DFT results

* TaRu11 in R32: GFN1-xTB (tight binding) shear modulus (VRH average) 150.8 GPa, VRH Young's modulus 371.1 GPa, second-order elastic constant C11 427.3 GPa, second-order elastic constant C12 134.0 GPa, second-order elastic constant C13 117.2 GPa, second-order elastic constant C33 472.2 GPa
* LiBiTi2O6 in P4/mmm: MACE-MPA-0 (machine-learned potential) shear modulus (VRH average) 74.16 GPa, VRH Young's modulus 194.0 GPa, second-order elastic constant C11 285.6 GPa, second-order elastic constant C12 90.40 GPa, second-order elastic constant C13 117.0 GPa, second-order elastic constant C33 301.3 GPa
* Ga2NAs in P-4m2: GGA-PBEsol shear modulus (VRH average) 39.45 GPa, VRH Young's modulus 105.2 GPa, second-order elastic constant C11 133.2 GPa, second-order elastic constant C12 104.9 GPa, second-order elastic constant C13 79.49 GPa, second-order elastic constant C33 150.0 GPa
* matlockite PbFCl in P4/nmm: SevenNet-l3i5 (machine-learned potential) shear modulus (VRH average) 15.04 GPa, VRH Young's modulus 40.11 GPa, second-order elastic constant C11 68.96 GPa, second-order elastic constant C12 31.10 GPa, second-order elastic constant C13 31.42 GPa, second-order elastic constant C33 44.26 GPa
* HfWV2Si4 in Pm: PET-OMat-S (machine-learned potential) shear modulus (VRH average) 92.05 GPa, VRH Young's modulus 235.4 GPa, Poisson's ratio (Voigt–Reuss–Hill average) 0.279, longitudinal sound speed in the polycrystalline material 6.027 km s⁻¹, polycrystalline transverse sound velocity 3.340 km s⁻¹, Debye temperature (elastic) 454.2 K
* InGa2P2Sb in P3m1: PET-OMAD-S (machine-learned potential) shear modulus (VRH average) 26.38 GPa, VRH Young's modulus 69.12 GPa, second-order elastic constant C11 91.94 GPa, second-order elastic constant C12 44.59 GPa, second-order elastic constant C13 36.96 GPa, second-order elastic constant C33 128.5 GPa
* InGa4AlN6 in Cm: MACE-MPA-0 (machine-learned potential) shear modulus (VRH average) 93.74 GPa, VRH Young's modulus 234.1 GPa, Poisson's ratio (Voigt–Reuss–Hill average) 0.248, empirically estimated Vickers hardness 14.15 GPa, longitudinal sound speed in the polycrystalline material 6.977 km s⁻¹, polycrystalline transverse sound velocity 4.036 km s⁻¹
* Al2Sc3N5 in Immm: PET-OMAD-S (machine-learned potential) shear modulus (VRH average) 151.3 GPa, VRH Young's modulus 368.4 GPa
* In2TlAlSb4 in P-4m2: MACE-MPA-0 (machine-learned potential) shear modulus (VRH average) 16.61 GPa, VRH Young's modulus 43.98 GPa, second-order elastic constant C11 70.31 GPa, second-order elastic constant C12 19.88 GPa, second-order elastic constant C13 34.94 GPa, second-order elastic constant C33 55.33 GPa
* 4H-Ge in P63/mmc: PET-OMAD-S (machine-learned potential) shear modulus (VRH average) 40.67 GPa, VRH Young's modulus 100.2 GPa, second-order elastic constant C11 119.0 GPa, second-order elastic constant C12 37.38 GPa, second-order elastic constant C13 29.36 GPa, second-order elastic constant C33 131.1 GPa [experiment: Ge (Fd-3m): shear modulus 56.4 GPa (treated as isotropic solid), Young's modulus 133 GPa (polycrystal, 298 K)]
* hunchunite (Au2Pb): r2SCAN meta-GGA (remark: doubtful: the k-mesh, or the interpolation on it, may be too coarse) shear modulus (VRH average) 20.91 GPa, VRH Young's modulus 58.48 GPa, second-order elastic constant C11 120.8 GPa, second-order elastic constant C12 83.62 GPa, second-order elastic constant C44 22.60 GPa
* Ir3Pt in Pm-3m: MACE-MPA-0 (machine-learned potential) shear modulus (VRH average) 172.5 GPa, VRH Young's modulus 449.0 GPa, second-order elastic constant C11 565.5 GPa, second-order elastic constant C12 282.0 GPa, second-order elastic constant C44 196.8 GPa, Poisson's ratio (Voigt–Reuss–Hill average) 0.301
* InSbSe2Te in R3m: PBE+D3(BJ) shear modulus (VRH average) 14.06 GPa, VRH Young's modulus 37.52 GPa, second-order elastic constant C11 78.71 GPa, second-order elastic constant C12 35.00 GPa, second-order elastic constant C13 24.99 GPa
* In5GaP6 in P-4m2: PET-OMat-S+D3(BJ) (machine-learned potential) shear modulus (VRH average) 33.04 GPa, VRH Young's modulus 85.16 GPa, second-order elastic constant C11 118.5 GPa, second-order elastic constant C12 29.49 GPa, second-order elastic constant C13 52.94 GPa, second-order elastic constant C33 96.99 GPa
* Ru2MnPt3Ni2 in Cmmm: PET-OMat-S (machine-learned potential) shear modulus (VRH average) 95.17 GPa, VRH Young's modulus 238.8 GPa, Poisson's ratio (Voigt–Reuss–Hill average) 0.255, longitudinal sound speed in the polycrystalline material 4.448 km s⁻¹, polycrystalline transverse sound velocity 2.552 km s⁻¹, Debye temperature (elastic) 353.3 K
* GaYN2 in R3m: PET-OMat-S (machine-learned potential) shear modulus (VRH average) 32.06 GPa, VRH Young's modulus 87.90 GPa, second-order elastic constant C11 159.1 GPa, second-order elastic constant C12 71.61 GPa, second-order elastic constant C13 92.28 GPa, second-order elastic constant C33 209.4 GPa
* β-carborundum: RPBE shear modulus (VRH average) 190.1 GPa, VRH Young's modulus 438.5 GPa, second-order elastic constant C11 387.6 GPa, second-order elastic constant C12 122.5 GPa, second-order elastic constant C44 242.1 GPa [experiment: shear modulus 192 GPa (zinc blende (3C, beta), quoted earlier experiment), Young's modulus 420 GPa (β), C11 390 GPa (cubic), C12 142 GPa (β, single crystal, 298 K), C44 236 GPa]
* La2CrAlO6 in R-3: PET-OMat-S (machine-learned potential) shear modulus (VRH average) 98.01 GPa, VRH Young's modulus 247.3 GPa, second-order elastic constant C11 307.9 GPa, second-order elastic constant C12 118.4 GPa, second-order elastic constant C13 99.16 GPa, second-order elastic constant C33 309.2 GPa
* SnGeSi14 in P-42m: PET-OMat-S (machine-learned potential) shear modulus (VRH average) 55.61 GPa, VRH Young's modulus 135.6 GPa, second-order elastic constant C11 136.0 GPa, second-order elastic constant C12 52.67 GPa, second-order elastic constant C13 52.59 GPa, second-order elastic constant C33 136.9 GPa
* Ni2InSb in Pmn21: PET-OMat-S (machine-learned potential) shear modulus (VRH average) 29.63 GPa, VRH Young's modulus 80.02 GPa
* inverse perovskite Sc3InC: PET-MAD-S 1.6 (machine-learned potential) shear modulus (VRH average) 81.64 GPa, VRH Young's modulus 191.5 GPa, second-order elastic constant C11 212.1 GPa, second-order elastic constant C12 40.23 GPa, second-order elastic constant C44 78.89 GPa, Poisson's ratio (Voigt–Reuss–Hill average) 0.173
* Mn2PdNi5 in Pmmm: PET-OMat-S (machine-learned potential) shear modulus (VRH average) 83.84 GPa, VRH Young's modulus 216.4 GPa, Poisson's ratio (Voigt–Reuss–Hill average) 0.291, longitudinal sound speed in the polycrystalline material 5.654 km s⁻¹, polycrystalline transverse sound velocity 3.072 km s⁻¹, Debye temperature (elastic) 446.8 K
* cubic caesium manganese fluoride: r2SCAN meta-GGA shear modulus (VRH average) 33.36 GPa, VRH Young's modulus 86.43 GPa, maximum local spin moment 4.594 Bohr magnetons, Poisson's ratio (Voigt–Reuss–Hill average) 0.295, longitudinal sound speed in the polycrystalline material 4.771 km s⁻¹, polycrystalline transverse sound velocity 2.571 km s⁻¹ [experiment: ordered moment 4.77 μB (for Mn, 10 K, neutron powder diffraction)]
* B4N3P in Amm2: PET-OMat-S (machine-learned potential) shear modulus (VRH average) 225.0 GPa, VRH Young's modulus 526.4 GPa, Poisson's ratio (Voigt–Reuss–Hill average) 0.170, empirically estimated Vickers hardness 33.98 GPa, longitudinal sound speed in the polycrystalline material 13.15 km s⁻¹, polycrystalline transverse sound velocity 8.295 km s⁻¹